Calculated properties

[DFT-LDA] SnGe5Se2Te4 (Cm), -1% uniaxial strain along [001]: calculated lowest direct band-gap energy E_dir = 0.374 eV
[GGA-PBE] Cu3TaAs2I2 (Cmm2), -1.5% biaxial strain in the (010) plane: calculated lowest direct band-gap energy E_dir = 0.689 eV
[GGA-PBE] Ba3SrTi2O8 (Amm2), on the lattice of Ba3SrZr2O8: calculated lowest direct band-gap energy E_dir = 1.813 eV
[HSE06@PBE] magnesium sulfide (P6₃mc), biaxially strained by -1.2% in the (0001) plane: calculated lowest direct band-gap energy E_dir = 4.718 eV
[GGA-PBEsol] defect chalcopyrite cadmium gallium selenide: calculated lowest direct band-gap energy E_dir = 1.358 eV; vs experimental value: smallest direct gap = 2.5 eV (photoconductivity)
[GGA-PBEsol] ordered Hf₀.₂₅Zr₀.₇₅O₂ (Pmm2), under uniaxial strain of +2% in the [010] direction: calculated lowest direct band-gap energy E_dir = 4.065 eV
[GGA-PBE] 8H-SiC (P63mc), +3% biaxial strain in the (10-10) plane: calculated lowest direct band-gap energy E_dir = 2.754 eV; vs experimental value: unstrained SiC (cubic, F-43m): smallest direct gap = 6.0 eV (300 K)
[DFT-LDA] C₃GeO₈ (C2), uniaxial ε_[100] = +3%, ε_⊥ = 0: calculated lowest direct band-gap energy E_dir = 4.182 eV
[HSE06@PBE] GeHfN₈Si₂Zr₂ (Cm): calculated lowest direct band-gap energy E_dir = 1.971 eV
[r2SCAN+rVV10] SSeSn, 2D form: calculated lowest direct band-gap energy E_dir = 1.432 eV
[GW (G₀W₀@PBE)] stishovite (SiO2) (P42/mnm), +3% uniaxial strain along [100]: calculated lowest direct band-gap energy E_dir = 7.771 eV; vs experimental value: unstrained SiO2 (P42/mnm): optical gap = 8.75 eV (single crystal, 290 K, optical absorption threshold)
[DFT-LDA] LiO₂Sb (Pmma) (remark: doubtful: it relaxed to a cell whose proportions differ from the given one's by over 8%): calculated lowest direct band-gap energy E_dir = 1.964 eV
[PBE0] Al₃N₆Sc₂Y (C2/m), biaxially strained by +2% in the (001) plane: calculated lowest direct band-gap energy E_dir = 3.707 eV
[PBE0@PBE] AlAs₂Li₃Mo₂O₁₄ (P1̄), uniaxial ε_[001] = +2.4%, ε_⊥ = 0: calculated lowest direct band-gap energy E_dir = 5.424 eV
[HSE06@PBE] Se (P3121), +1.5% uniaxial strain along [0001] (remark: doubtful: the k-points may have missed a band edge, or a crossing of bands): calculated lowest direct band-gap energy E_dir = 0.905 eV; vs experimental value: unstrained Se (P3221): smallest direct gap = 1.95 eV (at an unstated temperature)
[HSE06@PBE] ordered In₀.₅Ga₀.₂₅Al₀.₂₅P (P4̄m2), biaxially strained by +1% in the (001) plane: calculated lowest direct band-gap energy E_dir = 2.005 eV